DFT results

Calculations on ordered Zn0.5Cd0.5Se (P3m1) with PBE yield a volume of 26.5 Å³ per atom.

With MACE-MPA-0 (machine-learned potential), we obtain for ordered Sc0.25Ga0.75N (P-6m2) a volume of 11.7 Å³ per atom.

With MACE-MPA-0 (machine-learned potential), we obtain for Cu2 Hf1 Mg1 S4 (P-3m1) a volume of 21.0 Å³ per atom.

With PBEsol, we obtain for Ga1 Sb1 a volume of 28.5 Å³ per atom.

With PBEsol, we obtain for Ba2FeVO6 (Pmm2) (-0.8% uniaxial strain along [100]) a volume of 12.4 Å³ per atom.

Measurements on BaRuO3 (R-3m) find a volume of 13.78 Å³/atom (diffraction). With LDA, we obtain for cubic perovskite BaRuO3 (Pm-3m) (remark: doubtful) a volume of 12.3 Å³ per atom.

With PBEsol, we obtain for Cu1 Ni2 (I4/mmm) a volume of 12.7 Å³ per atom.

When CoFe (Pm-3m) is measured, the volume is 11.66 Å³/atom (diffraction). With PBE, we obtain for CoFe (Pm-3m) a volume of 11.5 Å³ per atom.

With rigid-ion Morse (force field), we obtain for Mg1 O4 Sc2 (R3m) a volume of 12.5 Å³ per atom.

With PET-OMat-S (machine-learned potential), we obtain for Ge1 Si1 Ti1 Zr1 (Pmm2) (uniaxial [100] strain of -3%) a volume of 17.2 Å³ per atom.

With PBE+U, we obtain for Pb2HgS2Se (P3m1) a volume of 26.1 Å³ per atom.

As measured, Ag1 Li2 Pb1 (F-43m) has a volume of 18.61 Å³/atom (diffraction). With r²SCAN, we obtain for Ag1 Li2 Pb1 (F-43m) a volume of 18.8 Å³ per atom.

With rVV10, we obtain for AlBNP (P3m1) a volume of 12.7 Å³ per atom.

Calculations on ordered TiGa0.5Al0.5 (P4/mmm) (uniaxial [110] strain of +4.5%) with PBE yield a volume of 16.3 Å³ per atom.

With PBEsol, we obtain for Ba1 Eu1 O6 V2 (P4/mmm) a volume of 11.5 Å³ per atom.

With PBE, we obtain for Ba1 Hf1 O6 Sc2 (R32) a volume of 13.6 Å³ per atom.